Simulation summary

Experimentally, MgTe (F-43m) has a band gap of 3.5 eV (quoted in the Experimental column of Table 1). GW (G0W0@PBE) gives NiAs-type magnesium telluride (P6$_3$/mmc) a calculated direct band gap of 2.937 eV.

GGA-PBE predicts that TiGeO4 (P21/c) (on the lattice of SnGeO4) has a calculated direct band gap of 1.312 eV.

HSEsol predicts that hexagonal ScPbPBr$_2$ (P$\bar{6}$m2) (pressure: 4.5 GPa) has a calculated direct band gap of 1.260 eV.

HSE03 gives CuPt-ordered In$_2$PAs a calculated direct band gap of 0.472 eV.

GGA-PBEsol predicts that rhombohedral Sc$_2$B$_3$N$_5$ (R3m) has a calculated direct band gap of 2.055 eV.

GGA-PBEsol gives ZnSnBr6 (R-3) a calculated direct band gap of 0.848 eV.

rVV10 predicts that Ge4STeSe2 (Pm) (-1.5% biaxial strain in the (001) plane) has a calculated direct band gap of 0.717 eV.

GGA-PBE predicts that trigonal Al$_3$SbAs$_2$ (P3m1) has a calculated direct band gap of 0.576 eV.

In experiments on SrTe (Fm-3m), the smallest direct gap is 3.6 eV (optical spectroscopy). GW (G0W0@PBE) predicts that rocksalt strontium telluride (Fm$\bar{3}$m) has a calculated direct band gap of 3.550 eV.

GW (G0W0@PBE) gives SnGe2SiO8 (C2) (+3% biaxial strain in the (100) plane) a calculated direct band gap of 5.507 eV.

As measured, AlN (P63mc) has a band gap of 6.0 eV (direct). DFT-LDA predicts that wurtzite AlN (P63mc) has a calculated direct band gap of 4.175 eV.

In experiments on CdSe (P63mc), the band gap is 1.75 eV (n-type). HSE06+D3(BJ) predicts that wurtzite cadmium selenide (P6$_3$mc) (remark: doubtful: differences from other cells or methods may come from unequal k-meshes, smearings or other settings) has a calculated direct band gap of 1.626 eV.